DFT (r2SCAN) predicts that calcite-type GaBO3 in R-3c has a ΔHf of -2.34 eV per atom.
DFT (r2SCAN) gives CoNbB2 in Pnma a ΔHf of -0.60 eV per atom.
As measured, TiO (Fm-3m) has a formation enthalpy of -519 kJ/mol (cubic, 298 K). DFT (r2SCAN) predicts that TiO in Fm-3m has a ΔHf of -2.51 eV per atom.
r2SCAN+rVV10 predicts that Sr2ZnSi2O7 in P-421m has a ΔHf of -3.06 eV per atom.
DFT (r2SCAN) predicts that NbZn16Si15O48 in P1 has a ΔHf of -2.43 eV per atom.
DFT (r2SCAN) predicts that LiIr2O6 in P321 has a ΔHf of -1.00 eV per atom.
DFT (r2SCAN) gives YPdAg2 in Pmmn a ΔHf of -0.49 eV per atom.
DFT (r2SCAN) gives VMgO3 in Cmcm a ΔHf of -2.83 eV per atom.
hybrid DFT (HSE06) gives BaSr2P2O8 in R-3m a ΔHf of -3.00 eV per atom.
r2SCAN+rVV10 gives Ga2SrS4 in Cccm a ΔHf of -1.37 eV per atom.
DFT (r2SCAN) predicts that RuSc3C4 in Immm has a ΔHf of -0.58 eV per atom.
DFT (r2SCAN) predicts that GaMn2TiC2 in P6_3/mmc has a ΔHf of -0.44 eV per atom.
DFT (r2SCAN) gives In2CuAsTe2 in I-4m2 a ΔHf of -0.38 eV per atom.
DFT (r2SCAN) predicts that Bi16AcGd15O48 in R3 has a ΔHf of -2.45 eV per atom.
B3LYP gives Ta16NiBa7O48 in Cm (non-spin-polarized) a ΔHf of -3.20 eV per atom.
DFT (r2SCAN) gives Ga4Co3 in R-3m a ΔHf of -0.16 eV per atom.
As measured, Ni31Si12 (P321) has a formation enthalpy of -1850 kJ/mol. DFT (r2SCAN) predicts that Ni31Si12 in P321 has a ΔHf of -0.47 eV per atom.
DFT (r2SCAN) predicts that MnCaSi in P4/nmm has a ΔHf of -0.53 eV per atom.
DFT (r2SCAN) gives NiPrGe3 in Cmmm a ΔHf of -0.63 eV per atom.
Experiment gives Pb2MoO5 (C2/m) a formation enthalpy of -1274 kJ/mol (298.15 K, solution calorimetry). HSEsol gives Pb2MoO5 in C2/m a ΔHf of -1.62 eV per atom.
DFT (r2SCAN) gives In6Cu6Sm in Immm a ΔHf of -0.20 eV per atom.
rev-vdW-DF2 gives WS5 in Cmcm a ΔHf of -0.16 eV per atom.
DFT (r2SCAN) predicts that Ti3GeO in Cmcm has a ΔHf of -1.54 eV per atom.
DFT (r2SCAN) predicts that Al3Pd5 in Pbam has a ΔHf of -0.85 eV per atom.